Computed values

1. Zr3PdCu2Al3 in P-62m: PBEsol V/N 17 A^3/atom
2. La2YCu3O6 in C2/m: PBEsol transverse acoustic velocity vT in polycrystalline form 2.322 km s⁻¹, Debye characteristic temperature from elastic data 305.0 K
3. MgNbCo2 in P4/mmm: PET-OMat-S (machine-learned potential) V/N 14 A^3/atom
4. Rb5NaO2Te in P4/mmm: SevenNet-l3i5 (machine-learned potential) bulk modulus 16 GPa
5. SnSi3 in P3m1, at 2 GPa: r²SCAN volumetric change -2.440 %
6. YScGaN3 in P3m1: PBEsol static εr 51
7. Au2AgZn in P4/mmm: PBEsol minimum optical phonon frequency ω_min at the Γ point (imaginary modes negative) 64.80 1/cm
8. SrInGeH in P3m1: PBEsol (remark: doubtful: two programs disagree under PBEsol) directionally averaged hole effective mass (harmonic mean) 0.852 mₑ
9. TaTi5C3N3 in P4mm: PET-MAD-S 1.6 (machine-learned potential) (remark: without LO-TO splitting) highest optical phonon frequency at Γ 624 1/cm
10. rhombohedral barium titanate, at 10 GPa: r²SCAN V/N 12 A^3/atom [measured: BaTiO3 (R3m) at ambient pressure: volume = 12.84 Å³/atom (diffraction)]
11. Ca3ZnO in Pm-3m: SevenNet-0 (machine-learned potential) bulk modulus 55 GPa
12. IrPtCuAl in F-43m: N12 V/N 13 A^3/atom
13. Sn2HfS2Se4 in P3m1: PET-OMAD-S+D3(BJ) (machine-learned potential) minimum optical phonon frequency ω_min at the Γ point (imaginary modes negative) 24.32 1/cm
14. Ag3NbS2TeSe in Cm: r²SCAN calculated density 4.875 g/cm^3, average nearest-neighbor distance 2.472 Å, cell length a 8.413 Å, b 9.037 Å, c-axis length 6.166 Å, lattice parameter β (conventional cell) 93.01 degrees
15. LaIrCo2 in C2/m: r²SCAN average distance from the Ir site to its 6 nearest neighbors 2.452 Å
16. Mn3HgTe4 in R3m: r²SCAN (remark: not the ground state) calculated density 5.495 g/cm^3, average nearest-neighbor distance 2.765 Å, cell length a 4.552 Å, c-axis length 44.25 Å, average distance from the Mn site to its 4 nearest neighbors 2.765 Å
17. BiSb3Se4Te2 in Cm: LDA V/N 28 A^3/atom
18. TiPdZnAl in F-43m: HSE03+SOC computed energy gap 0.0 eV
19. LaLu3Co4Si4 in I4mm: HSE06 V/N 17 A^3/atom
20. Mg4IrRhSn2 in P-6m2: optB88-vdW (remark: doubtful: it includes the strain energy of another functional's geometry) enthalpy of formation -0.3 eV/atom
21. SiC (silicon carbide) in I212121, -1% biaxial strain in the (001) plane: r²SCAN maximum distance from Si to its first-shell neighbors 2.219 Å, strain perpendicular to the (001) plane 0.688 %
22. Nb3Co2Ga3 in P-62m: HSE06 density of states within about 0.2 eV of the Fermi energy 0.263 states/eV per atom, spin polarization near EF 19.85 %, largest local magnetic moment (spin contribution) 1.406 μ_B
23. Ag2CdGeS2TeSe in P1: PBEsol bulk modulus 51 GPa
24. ZnTiO3 (zinc metatitanate) in Cmc21: PBEsol (remark: without LO-TO splitting) highest optical phonon frequency at Γ 760 1/cm
25. Ba4N2ClI in R-3m: PET-OMat-S (machine-learned potential) V/N 31 A^3/atom
26. BaPtInSn2 in Imm2: r²SCAN V/N 27 A^3/atom
27. KCaSb in P4/nmm: r²SCAN average electron effective mass 0.70 mₑ
28. TlNbO4 in P2/c: PBEsol average electron effective mass 0.88 mₑ
29. Ga3SeS in P2/m: r2SCAN+SOC density of states within about 0.2 eV of the Fermi energy 0.247 states/eV per atom
30. LiZrRhPb in F-43m: PBEsol V/N 17 A^3/atom
31. CsNa2Bi in R-3m: PET-MAD-S 1.6 (machine-learned potential) G_Hill 9.36 GPa, modulus of elasticity (Hill average) 22.03 GPa, c11 36.91 GPa, c12 6.58 GPa, c13 3.20 GPa, c33 14.13 GPa
32. ordered Si0.125Ge0.875 in P-4m2: PBEsol V/N 22 A^3/atom